DFT results

formula	symmetry	case	theory	remark	result	expt.
cubic perovskite BaRuO3	Pm-3m	-	HSE06 hybrid DFT	-	maximum site-projected spin moment 1.128 μB	-
Cs2InBiCl6	P4/mmm	+4.5% shear strain between [110] and [001]	DFT (PBEsol)	-	strain energy E<sub>s</sub> 0.624 meV atom⁻¹; stress in shear 0.150 GPa	-
ThBiSe	P4/nmm	-	SevenNet-l3i5 (machine-learned potential)	-	lowest q = 0 optical phonon frequency ν<sub>opt</sub> (minus sign if imaginary) 37.36 cm⁻¹	-
Pb<sub>2</sub>CuCdO<sub>4</sub>	P4/mmm	at 6 GPa	DFT-LDA	-	electronic density of states near the Fermi level (within about 0.2 eV) 0.128 states/eV per atom	-
B2 cesium bromide	-	-	DFT (PBE)	doubtful	hole effective mass (harmonic mean over directions) 1.411 m_0	-
ordered In<sub>0.25</sub>Ga<sub>0.25</sub>Al<sub>0.5</sub>N	P3m1	+3% uniaxial strain along [0001]	PET-MAD-S 1.6 (machine-learned potential)	-	strain energy E<sub>s</sub> 10.97 meV atom⁻¹; stress along the uniaxial loading direction (positive for tension) 9.916 GPa	-
W3TaFe8	P3m1	-	SevenNet-0 (machine-learned potential)	without LO-TO splitting	highest optical phonon frequency at Γ 390 cm⁻¹	-
B<sub>2</sub>NSb	P-6m2	-	r²SCAN+rVV10	-	enthalpy of formation 1.65 eV per atom	-
PtAl<sub>7</sub>	R-3m	-	PET-OMat-S (machine-learned potential)	-	bulk elastic modulus 84 GPa	-
ordered Hf<sub>0.5</sub>Zr<sub>0.5</sub>Mo<sub>0.5</sub>W<sub>0.5</sub>O<sub>4</sub>	P2	-	r2SCAN meta-GGA	-	electronic density of states near the Fermi level (within about 0.4 eV) 0.208 states/eV per atom; spin polarization near the Fermi level -41.64 %; maximum site-projected spin moment 2.302 μB	-
NbRe<sub>3</sub>	P4/mmm	-	LDA (VWN)	-	electronic density of states near the Fermi level (within about 0.2 eV) 0.902 states/eV per atom; mean Fermi velocity ⟨v<sub>F</sub>⟩ 5.373 10⁵ m/s	-
zinc-blende InP	F-43m	-	PET-OMat-S (machine-learned potential)	-	cell volume per atom 26.4 Å3/atom	volume 25.03 Å³/atom (diffraction)
iodine pentoxide	P2<sub>1</sub>/c	-	r2SCAN meta-GGA	-	cell volume per atom 15.7 Å3/atom	-
BiTiO3	P4mm	-	DFT (PBEsol)	-	electronic density of states near the Fermi level (within about 0.2 eV) 0.502 states/eV per atom	-
Mg2Zn3S3Se2	R3m	-	DFT (PBE)	-	hole effective mass (harmonic mean over directions) 0.433 m_0	-
In2B4N3P3	Amm2	at 2 GPa	PBE+D3(BJ)	doubtful	hole effective mass (harmonic mean over directions) 0.633 m_0	-